First-principles data

| Crystal | Space group | Case | lab value | Functional | Remark | Result |
|---|---|---|---|---|---|---|
| triclinic As2 Cd1 Ge1 Rb1(1 1 0) | P1̄ | d_slab = 12.5 Å | - | MGGAC | - | conduction band minimum below the vacuum level 2.26 eV |
| tetragonal Br2 Cl4 Cs2 Ir1(1 0 0) | I4/mmm | d_slab = 3.7 Å | - | HSE12 | - | maximum atom-resolved spin moment 0.701 μB |
| tetragonal Cd1 Mg1 Se2 | P4̄m2 | P replacing Se, 1 out of 16 | - | rMS-RPBEl | - | cell spin magnetic moment 1 μB; maximum atom-resolved spin moment 0.197 μB |
| rhombohedral Al4 C6 Hf1 Zr2(101̄1) | R3̄m | d_slab = 8.6 Å | - | HSE | doubtful: it includes the strain energy of another functional's geometry | surface energy per unit area 2.84 J m⁻² |
| Ta4AuSiC2 | P-6m2 | Cu substituting for Au, 1 in 4 | - | r²SCAN | - | ΔE_sub 0.84 eV |
| orthorhombic Ba1 In4 Zn1(1 1 0) | Cmcm | d_slab = 4.5 Å | - | HSE12s | - | calculated band gap 0.00 eV |
| cubic Cu3 Li1 Te4 Ti1 | P4̄3m | Na replacing Li, 1 out of 4 | undoped Cu3 Li1 Te4 Ti1 (P-43m): band gap = 1.34 eV (powder, diffuse reflectance) | HSE | - | calculated largest eigenvalue gap in the neighborhood of the Fermi level 1.827 eV; calculated HOMO-LUMO gap 1.827 eV |
| tetragonal Au1 Er2 Ru3 Sn2 | P4̄m2 | - | - | r²SCAN | - | DOS near EF (about ±0.4 eV) 0.423 states/eV per atom; spin polarization around the Fermi energy -19.45 %; maximum atom-resolved spin moment 2.975 μB; mixing enthalpy with respect to Fm3̄m ErAu₂Sn and Fm3̄m ErRu₂Sn 30.28 meV/atom |
| VPd6Cu5 | Cmmm | - | - | HSE | - | DOS near EF (about ±0.4 eV) 0.376 states/eV per atom |
| monoclinic Cu1 Rb1 Te3(0 0 1) | C2/c | d_slab = 15.4 Å | - | r2SCAN+SOC | - | surface energy per unit area 0.24 J m⁻² |
| triclinic Ni1 S4 V2 | P1̄ | Cd replacing vanadium, 1 out of 10 | - | r2SCAN-L | - | DOS near EF (about ±0.4 eV) 0.718 states/eV per atom |
| tetragonal Fe1 Ni1 Pt2 | I4̄m2 | - | - | HSE | doubtful: it includes the strain energy of another functional's geometry | formation energy -0.41 eV/atom |